Calculated properties

formula; symmetry; theory; result; observed
ε-InSe; P-6m2; r²SCAN+rVV10; calculated min. direct gap 0.80 eV; band gap = 1.31 eV (4 K, near-band-edge photoluminescence peak)
tetragonal K₃TlF₄; #139; DFT-r2SCAN; me* 0.95 mₑ; -
orthorhombic CsBi₂ClF₆; #63; DFT-HSE06; calculated min. direct gap 5.90 eV; -
Na5CaRh2Ge2; P4mm; DFT-r2SCAN; formation energy -0.38 eV/atom; -
α-sodium thioantimonate; -; DFT-HSE06; calculated min. direct gap 3.12 eV; -
tetragonal Ca₂Ir; #140; r²SCAN+rVV10; formation energy -0.28 eV/atom; -
cubic Li₂TbGa; #225; DFT-r2SCAN; "density ρ 5.64 g/cm^3; E_hull (compound itself excluded from the hull) 55 meV atom⁻¹; density of states at the Fermi level 0.18 per eV per atom"; -
orthorhombic IrOBr₂; #71; r²SCAN, for the best-conducting or the mean polarisation; energy of the first plasmon for the polarisation of highest conductivity or averaged over polarisations 3.23 eV; -
orthorhombic MoTc₃Al₂B₄; #25; DFT-r2SCAN; calculated bandgap energy 0.00 eV; -
B1 yttrium monoselenide; -; DFT-PBEsol; average volume per atom 23.0 A^3/atom; volume = 23.76 Å³/atom (diffraction)
TlBiF4; P4/mmm; DFT-HSE06; calculated bandgap energy 4.54 eV; -
V2Ga5; P4/mbm; DFT-r2SCAN; formation energy -0.30 eV/atom; formation enthalpy = -116 kJ/mol (powder, 298 K, direct synthesis calorimetry)